DFT results

HSE06 run on Cu₃AsS₄ (No. 215) (remark: doubtful) finished: calculated E_gap = 0.39 eV [experimental value: Cu3AsS4 (Pmn21): band gap 1.24 eV]
HSE06 run on ordered Sc₀.₂₅In₀.₂₅Al₀.₅N (No. 115) finished: calculated E_gap = 3.09 eV
GW (G0W0@HSE06) run on NaLi3B2F10 (C2/m), +0.5% biaxial strain in the (001) plane finished: calculated E_gap = 12.55 eV
r²SCAN50 run on phosphorus pentaselenide (P₂Se₅) (No. 43), on the lattice of As2Se5 finished: calculated E_gap = 5.35 eV
GW (G0W0@r²SCAN) run on GaAl₂Sb₃ (No. 44) finished: calculated E_gap = 1.54 eV
HSE12s run on ordered Mg₀.₅Zn₀.₅Y₂ScN (No. 139) finished: calculated E_gap = 0.00 eV
HSE06+D3(BJ) run on BaBi₂O₄ (No. 12), at 6 GPa finished: calculated E_gap = 3.43 eV
HSE06 run on RbInO₂ (No. 166), +3% uniaxial strain along [0001], other dimensions held finished: calculated E_gap = 3.44 eV